DFT results

r²SCAN predicts that a (100)-oriented surface of tetragonal Ca4YSe5 (calcium yttrium selenide) (I4/m, No. 87) (slab thickness = 9.2 Å) (remark: doubtful) has an electronic DOS in a window of about ±0.2 eV centered on the Fermi energy of 0.412 states/eV per atom.
r²SCAN gives a (100)-oriented surface of tetragonal Ni3B (trinickel boride) (I-4, No. 82) (slab thickness = 8.3 Å) a work function Φ of 4.84 eV.
HSE predicts that the (010) surface of BiIn3Se6 (P21/m) (8.3 Å film) has a calculated band-gap energy of 2.43 eV.
GGA-PBEsol gives a film, in (101) orientation, of PtIn2 intermetallic (about 11 Å thick, with cadmium in place of the outermost indium) a mean NN distance of 2.737 angstrom, a distance between the outermost atomic planes of 9.101 angstrom and a nearest-neighbour distance from a substitution site to the rest of the slab of 2.708 angstrom.
r²SCAN predicts that the V(Ge)⁰ defect (site 5 of 8) in monoclinic TaW2MoGe8 (tantalum tungsten molybdenum germanide) (Pm, No. 6) (supercell size: 24 atoms, reference: pure elements) (remark: doubtful: it includes the strain energy of another functional's geometry) has an E_f of 1.43 eV.
GGA-PBEsol gives the (110) surface of Pt2Ni3Al5 (P2/m) (8.2 Å film) an electronic DOS in a window of about ±0.2 eV centered on the Fermi energy of 0.538 states/eV per atom.
r²SCAN gives the (001) surface of FeCo5Ga6 (Immm) (12.0 Å film) a surface energy σ of 1.83 J/m².
r²SCAN gives the monoclinic BiAs3Se6(010) surface (P2_1/m, No. 11) (slab thickness = 5.7 Å) (remark: doubtful: it includes the strain energy of another functional's geometry) a surface energy σ of 0.31 J/m².
r²SCAN+rVV10 gives a neutral O vacancy (site 2 of 2) in Mg2VO3 (Immm) (48-atom cell, from the pure elements) an E_f of 6.57 eV.
DFT-LDA gives the monoclinic PbSnSTe(010) surface (Cm, No. 8) (slab thickness = 8.6 Å) an EA of 3.83 eV.
GGA-PBEsol gives a (001)-oriented surface of monoclinic Y2Pt2In3 intermetallic (C2/m, No. 12) (slab thickness = 13.6 Å) a calculated band-gap energy of 0.00 eV.
r²SCAN+D3(BJ)-ATM gives a (100)-oriented surface of tetragonal K3InBr4 (potassium indium bromide) (I4/mmm, No. 139) (slab thickness = 16.3 Å) a calculated band-gap energy of 2.75 eV.
r²SCAN gives a (001)-oriented surface of orthorhombic Nb (niobium) (Cccm, No. 66) (slab thickness = 4.8 Å) an electronic DOS in a window of about ±0.2 eV centered on the Fermi energy of 1.345 states/eV per atom.
HSE gives tetragonal Ag5Cu4 intermetallic (I4/mmm, No. 139) an electronic DOS in a window of about ±0.4 eV centered on the Fermi energy of 0.249 states/eV per atom.
PET-MAD-S 1.6 (machine-learned potential) predicts that the Au(Pd)⁰ defect in orthorhombic PdAu2Ag5 intermetallic (Pbam, No. 55) (supercell size: 32 atoms, reference: pure elements) has an E_f of 0.16 eV.
r²SCAN predicts that a (010)-oriented surface of orthorhombic Fe2CoNi3 intermetallic (Cmmm, No. 65) (slab thickness = 5.2 Å) has a magnetic moment of 1.71 μB per atom.
PET-OMat-S (machine-learned potential) gives an atomically thin sheet of orthorhombic ordered MoS0.5Te1.5 (Pmn2_1, No. 31) (layer number N = 1) (remark: doubtful: it includes the strain energy of another functional's geometry) a ΔE_f of -0.41 eV per atom.
PET-OMat-S (machine-learned potential) gives monoclinic CoCu5Al4 intermetallic (C2/m, No. 12) a ΔE_f of -0.15 eV per atom.
r²SCAN gives Pb substituting for V in B2 VRu (Pm-3m) (1 in 16) an energy of substitution of 1.87 eV.
GGA-PBEsol predicts that tetragonal MnAl (manganese aluminum) (I4_1/amd, No. 141) has an a-axis lattice constant of 3.607 angstrom, a c lattice constant of 8.084 angstrom, a D_calc of 5.174 g/cm3, a mean NN distance of 2.551 angstrom and a closest atom–atom distance of 2.551 angstrom. In the lab, MnAl (τ (L1_0), P4/mmm) shows a density of 5.2 g/cm³.
r²SCAN+rVV10 gives hexagonal HNiOCl (P6_3mc, No. 186) an average volume per atom of 12.0 A^3/atom.
HSE gives the tetragonal Ag2CdSiS4(100) surface (I-42m, No. 121) (slab thickness = 11.0 Å) a calculated lowest direct band-gap energy E_dir of 2.111 eV. Experimentally, bulk Ag2CdSiS4 (Pmn21) has a band gap of 2.56 eV (powder, diffuse reflectance).
HSE12s gives Mn2SiGe3 (Amm2) (remark: not the ground state) an electronic DOS in a window of about ±0.4 eV centered on the Fermi energy of 0.379 states/eV per atom, a near-E_F spin polarization of -17.75 % and a largest local magnetic moment (spin contribution) of 3.604 μB.
GGA-PBEsol predicts that O substituting for N in Sr3NBi (P63/mmc) (1 in 6) (remark: doubtful) has an energy of substitution of -3.34 eV.